{"compound": "C6H4ClNO2", "space_group": "#1", "system": "at 6 GPa", "experiment": "C6H4ClNO2 (P1) at ambient pressure: volume = 11.08 Å³/atom (90 K, diffraction)", "method": "DFT (LDA)", "V/N [Å3/atom]": 8}
{"compound": "InV3", "space_group": "#194", "method": "DFT (LDA)", "V/N [Å3/atom]": 15}
{"compound": "Bi2CdS4", "space_group": "#166", "system": "-1.5% uniaxial strain along [1-100]", "method": "rev-vdW-DF2", "V/N [Å3/atom]": 24}
{"compound": "Zn2Hg3Se5", "space_group": "#160", "method": "DFT (PBEsol)", "V/N [Å3/atom]": 26}
{"compound": "Sn2In3PdAg2Cu4", "space_group": "#6", "system": "+2% uniaxial strain along [001]", "method": "DFT (r2SCAN)", "V/N [Å3/atom]": 20}
{"compound": "tellurium", "space_group": "#221", "system": "at 1.5 GPa", "experiment": "Te (P3121) at ambient pressure: volume = 33.99 Å³/atom (diffraction)", "method": "vdW-DF3-opt2", "V/N [Å3/atom]": 31}
{"compound": "Li2NiO2", "space_group": "P-3m1", "system": "spins parallel", "experiment": "Li2NiO2 (Immm): volume = 9.39 Å³/atom (diffraction)", "method": "DFT (PBEsol)", "V/N [Å3/atom]": 8}
{"compound": "chalcopyrite CuAlS2", "space_group": "I-42d", "experiment": "volume = 18.57 Å³/atom (diffraction)", "method": "MACE-MPA-0 (machine-learned potential)", "V/N [Å3/atom]": 19}